Simulation summary

[DFT-LDA] ScGaAl₂N₄ (No. 156): electron band mass = 0.85 m0
[DFT-LDA] TiSiO₄ (titanium orthosilicate) (No. 65): bulk modulus K = 276 GPa
[rigid-ion Morse (force field)] rhombohedral barium titanium oxide (remark: doubtful): volume = 12.8 Å³ per atom; vs experimental value: volume = 12.84 Å³/atom (diffraction)
[SevenNet-0 (machine-learned potential)] MgAl2O4 spinel (Fd-3m): volume = 9.7 Å³ per atom; vs experimental value: volume = 9.87 Å³/atom (diffraction)
[PBE+D3(BJ)] InGa₃SeS₃ (No. 156): harmonic average of the effective mass of holes over crystal directions = 0.339 m0, isotropic shear modulus μ (Hill approximation) = 19.05 GPa, Young's modulus (Voigt–Reuss–Hill average) = 47.67 GPa, elastic tensor component C11 = 94.14 GPa, elastic tensor component C12 = 25.89 GPa
[GGA-PBE] Ag₂In (No. 194), in the Cu₂In lattice: mean nearest-neighbor separation = 2.619 Å, mean distance between the Ag site and its first-shell neighbors = 2.838 Å
[r²SCAN] WSTe (P-6m2) (remark: doubtful: the gap is so narrow that the bands may be crossed or inverted): calculated bandgap energy = 0.04 eV
[GGA-PBEsol] RuWC2 (P3m1): E_f = 0.60 eV/atom